Pnma GdAlO3(110) on P63/mmc BN(0001) / r²SCAN+rVV10 / ideal work of separation (W_sep): 0.457 J m⁻² / d_min (film–substrate): 2.68 angstrom / interface dipole potential step ΔV: 0.289 eV
Pnma Pt2Ge3(100) on F-43m YNiSb(110) / r²SCAN+rVV10 with HSE06 band edges (remark: this method failed a lab check: a barrier's change between two metals on one substrate) / Ec − EF at the interface: 0.233 eV / EF − Ev at the interface: 0.168 eV
Re3Pb/a-ZrO2 gate stack / r²SCAN with HSE06 band edges (remark: a learned potential made the glass; doubtful) / EF − Ev at the interface: 3.46 eV
La2O2Te(103)/Pr2O2Te(103) / r²SCAN+rVV10 / ideal work of separation (W_sep): 1.74 J m⁻² / d_min (film–substrate): 2.36 angstrom / interface dipole potential step ΔV: -0.178 eV
HfC(100)/BAsO4(100) / r²SCAN+rVV10 / d_min (film–substrate): 2.08 angstrom / interface dipole potential step ΔV: -1.58 eV
Pm-3m NiAl(110) on Fd-3m LaRh2(110), fit 2 / r²SCAN+rVV10 / ideal work of separation (W_sep): 3.05 J m⁻² / d_min (film–substrate): 2.39 angstrom / Φ(NiAl) − Φ(LaRh2): 0.968 eV
amorphous AlBN2 on GaN / r²SCAN with hybrid band edges (remark: a learned potential made the glass; this method failed a lab check: barrier for electrons) / electron tunneling barrier: 1.97 eV
V2O5(001) with an AgGaTe2(101) overlayer / r²SCAN+rVV10 with HSE06 band edges / Ev(AgGaTe2) - Ev(V2O5): 2.55 eV / Ec(AgGaTe2) - Ec(V2O5): 0.774 eV
RbSmO2(0001) with a MgI2(0001) overlayer / r²SCAN+rVV10 with HSE06 band edges (remark: 4f levels left out) / Ev(MgI2) - Ev(RbSmO2): -3.39 eV / Ec(MgI2) - Ec(RbSmO2): -4.14 eV
ZnTe (space group F-43m) / DFT-r2SCAN / mean atomic volume: 28.6 Å^3/atom; vs experiment: volume = 28.22 Å³/atom (diffraction)
PtTe2(0001)/Sb2TeSe2(0001) / r²SCAN+rVV10 (remark: this method failed a lab check: work of separation) / ideal work of separation (W_sep): 0.385 J m⁻²
WSe2(0001) with a MgB7(001) overlayer / r²SCAN+rVV10 with HSE06 band edges / Ev(MgB7) - Ev(WSe2): -0.0825 eV / Ec(MgB7) - Ec(WSe2): 0.655 eV
Ag2GeS3(100)/CuAlS2(101) / r²SCAN+rVV10 / ideal work of separation (W_sep): 0.464 J m⁻² / d_min (film–substrate): 2.21 angstrom / interface dipole potential step ΔV: -0.107 eV
LiH(100)/LiF(100) / r²SCAN+rVV10 / ideal work of separation (W_sep): 0.881 J m⁻² / d_min (film–substrate): 2.01 angstrom / interface dipole potential step ΔV: 0.751 eV
InGaO3(0001) with an Ar(111) overlayer / r²SCAN+rVV10 with HSE06 band edges / Ev(Ar) - Ev(InGaO3): -3.11 eV / Ec(Ar) - Ec(InGaO3): 4.00 eV
Ca2Pt3O8(0001) with an AlN(0001)A overlayer / r²SCAN+rVV10 with HSE06 band edges / Ev(AlN) - Ev(Ca2Pt3O8): 0.458 eV / Ec(AlN) - Ec(Ca2Pt3O8): 3.14 eV
Lu on InGaAs2(110) / r²SCAN with HSE06 band edges (remark: this method failed a lab check: a barrier's change between two contacts on one III–V crystal; this method failed a lab check: a barrier's change between two nitrides or other such compounds on Si or Ge) / Ec − EF at the interface: -0.143 eV / EF − Ev at the interface: 0.662 eV
monolayer phosphorene on TiSe2 / r²SCAN+rVV10 / ideal work of separation (unrelaxed): 0.306 J m⁻² / interlayer spacing at the contact: 3.37 angstrom / contact work function: 5.50 eV / change in vacuum level upon adsorption of the 2D material: -0.298 eV
Ag(001)–ZnWO4(010) interface / r²SCAN+rVV10 (remark: this method failed a lab check: a work of adhesion's change between two substrates) / separation work: 0.680 J m⁻² / adhesion energy Wad (capped at twice the metal's surface energy): 0.684 J m⁻² / equilibrium contact angle: 118 degrees
Pt(111)/Co2B(101) / r²SCAN+rVV10 / ideal work of separation (W_sep): 4.60 J m⁻² / d_min (film–substrate): 2.09 angstrom / Φ(Pt) − Φ(Co2B): 1.30 eV
PrMg(100)/cubic TaN(100) / r²SCAN+rVV10 / ideal work of separation (W_sep): 1.93 J m⁻² / d_min (film–substrate): 2.52 angstrom / Φ(PrMg) − Φ(TaN): -0.517 eV
InAs0.75P0.25/In0.8125Al0.0625Ga0.125As heterostructure on a (001) InAs0.625P0.375 substrate / HSE06 + SOC / Ec(In0.8125Al0.0625Ga0.125As) - Ec(InAs0.75P0.25): -0.0268 eV / Ev(InAs0.75P0.25) - Ev(In0.8125Al0.0625Ga0.125As): -0.0366 eV / theoretical band gap Eg of InAs0.75P0.25: 0.547 eV / theoretical band gap Eg of In0.8125Al0.0625Ga0.125As: 0.484 eV
P6/mmm VB2(10-11) on P-4m2 AlInAs2(100) [zincblende (110)] / r²SCAN+rVV10 with HSE06 band edges (remark: this method failed a lab check: a barrier's change between two metals on one substrate) / Ec − EF at the interface: 0.296 eV / EF − Ev at the interface: 1.10 eV
Sb2Te(0001) contact to SrCuAs(11-20) / r²SCAN+rVV10 with HSE06 band edges (remark: this method failed a lab check: a barrier's change between two metals on one substrate) / Ec − EF at the interface: 0.476 eV / EF − Ev at the interface: 0.0481 eV